At the hybrid DFT (HSE06) level, Al2Pd in Fm-3m (-0.5% (110) biaxial strain) shows a density of states within about 0.2 eV of the Fermi energy of 0.327 states/eV per atom, an average vF of 12.46 10⁵ m/s, a strain energy of 0.544 meV atom⁻¹ and an average of the two in-plane principal stresses (tension taken as positive) of -1.024 GPa.

At the hybrid DFT (HSE06) level, Cs4IrS4 in C2/m (remark: not the ground state) shows a calculated band gap of 0.91 eV.

According to MACE-MPA-0 (machine-learned potential), HgPb5Se3Te3 in P3m1 has a ΔEf of -0.40 eV/atom.

At the MS0 level, ordered Cd0.75Zn0.25S in R-3m shows a calculated Eg^dir of 0.541 eV.

At the rev-vdW-DF2 level, AuCr2Ni in P4/mmm shows a density of states within about 0.4 eV of the Fermi energy of 1.068 states/eV per atom and a maximum local spin moment of 2.100 Bohr magnetons.

At the DFT (r2SCAN) level, silver aluminum sulfide in Pna21 (uniaxial [001] strain of +1.5%) shows an atomic volume of 21.4 A^3/atom. In the lab, unstrained AgAlS2 (P3m1) shows a volume of 18.14 Å³/atom (diffraction).

At the DFT-PBEsol level, Co6Si4Ti in P-6m2 (P = 8 GPa) shows an atomic volume of 11.1 A^3/atom.

According to PET-OMat-S (machine-learned potential), CrInO2 in C2/m (-1.5% (010) biaxial strain) has an atomic volume of 13.1 A^3/atom.

According to r²SCAN+rVV10, Li2CdTe2 in P21/m (at 1 GPa) has a calculated Eg^dir of 1.046 eV.

At the CAM-B3LYP level, Cd4Hg2SSeTe4 in C222 (+1% (001) biaxial strain) shows a calculated band gap of 3.09 eV.

According to WC, ordered NaSi0.75Ge0.25 in Pmm2 has a density of states within about 0.2 eV of the Fermi energy of 0.262 states/eV per atom.

According to LAK, As2S2Se in R3m ((0001) biaxial strain, ε∥ = +1%, ε⊥ = 0) has an effective mass of electrons of 0.19 m_0.

At the DD-RSH-CAM level, C10H4Br2N4S4 in P21/c (P = 3 GPa) shows a calculated Eg^dir of 2.566 eV.

According to DFT (r2SCAN), Sb4Ta3 in I4/mmm has a density of states within about 0.2 eV of the Fermi energy of 0.425 states/eV per atom.

At the BEEF-vdW level, ordered In4.5Ga0.5Pb in P4/mmm shows a density of states within about 0.4 eV of the Fermi energy of 0.501 states/eV per atom.

At the hybrid DFT (HSE06) level, AlCuMg2S4 in I-42m shows a ΔEf of -1.25 eV/atom.

At the hybrid DFT (HSE06) level, As3B2In4N3 in P3m1 (remark: doubtful: it includes the strain energy of another functional's geometry) shows a ΔEf of 0.38 eV/atom.

At the DFT-PBEsol level, PtSnZn in F-43m shows a frequency of the lowest Γ-point optical mode (negative values denote imaginary frequencies) of 139.8 cm⁻¹.

At the PET-OMat-S (machine-learned potential) level, CdPd6Pt in P4/mmm shows a frequency of the lowest Γ-point optical mode (negative values denote imaginary frequencies) of 85.24 cm⁻¹.

According to DFT-PBEsol, Cr2HfN2Ti in Pm (sheared by +1.5% between the [100] and [010] axes) has a density of states within about 0.2 eV of the Fermi energy of 0.686 states/eV per atom, an electron spin polarization in an energy window around EF of -10.67 %, a maximum local spin moment of 0.643 Bohr magnetons, a strain energy of 1.012 meV atom⁻¹ and a shear component of the stress tensor of 1.929 GPa.

At the DFT-PBEsol level, Co5IrSc6 in Cmmm (uniaxial [001] strain of +1.5%) shows a magnetic moment of 0.05 μ_B/atom.

According to mBJ, Cd3HgS4 in Amm2 (+1.5% biaxial strain in the (010) plane, other dimensions held) has a median energy of optical excitations of 6.698 eV.

At the mBEEF level, MnNi5 in P-62m (-2.25% biaxial strain in the (0001) plane, other dimensions held) shows a density of states within about 0.2 eV of the Fermi energy of 0.747 states/eV per atom, an electron spin polarization in an energy window around EF of -60.72 % and a maximum local spin moment of 3.496 Bohr magnetons.

At the PBEsol+D3(BJ) level, ordered Mg0.5Zn0.5S in P3m1 shows an effective mass of electrons of 0.20 m_0.